DFT results

At the r²SCAN level, ZrPdBi [#216] shows a magnetic moment of 0.00 μB/atom.

At the r²SCAN level, YMgSn [#62] shows a formation enthalpy of -0.64 eV atom⁻¹.

According to r2SCAN+rVV10, YSeS [Cmcm] has a ρ_calc of 4.82 g/cc, a signed distance to the hull of all other phases (positive above) of 21 meV/atom, a crystal binding energy relative to isolated atoms of 5.32 eV atom⁻¹ and an electronic density of states at the Fermi level N(E_F) of 0.22 per eV per atom.

According to r2SCAN+rVV10, InTaOBr4 [#5] has a magnetic moment of 0.00 μB/atom.

According to r2SCAN+rVV10, NaAlSnSe4 [#82] (NM calculation) has a ρ_calc of 3.89 g/cc and a crystal binding energy relative to isolated atoms of 3.55 eV atom⁻¹.

At the HSE level, Rb3Ca2Cl7 [I4/mmm] shows a computed min. direct gap of 6.51 eV.

At the r2SCAN+rVV10 level, In3ICl2 [Cmcm] shows a ρ_calc of 4.89 g/cc, a signed distance to the hull of all other phases (positive above) of 16 meV/atom and a crystal binding energy relative to isolated atoms of 2.83 eV atom⁻¹.

At the GGA-PBE level, Zr3Tc2Zn [#164] (wavelength: 633, thickness: 10) shows a spectrally averaged (700–1350 nm) volume-normalised absorption of a small nanosphere in water of 3.8 μm² per μm³ and an avg. imaginary dielectric constant from band-to-band transitions (800–2500 nm) of 40.8.

At the r2SCAN+rVV10, from the optical spectrum level, BeAs [#129] shows an ω_p,intra of 6.86 eV.

At the r2SCAN+rVV10 level, Y2HS2 [#194] shows a ρ_calc of 4.60 g/cc, a signed distance to the hull of all other phases (positive above) of 77 meV/atom, a crystal binding energy relative to isolated atoms of 5.37 eV atom⁻¹ and an electronic density of states at the Fermi level N(E_F) of 0.35 per eV per atom.

At the r²SCAN level, lithium tetrabromogallate (LiGaBr4) [#63] (remark: without LO-TO splitting) shows a highest phonon wavenumber at q = 0 (without LO–TO splitting) of 295 cm-1.

In experiments on Ba(ClO3)2·H2O (C2/c), the volume is 13.68 Å³/atom (diffraction). At the r²SCAN level, Ba(ClO3)2·H2O [#15] shows an atomic volume of 13.7 Å^3/atom.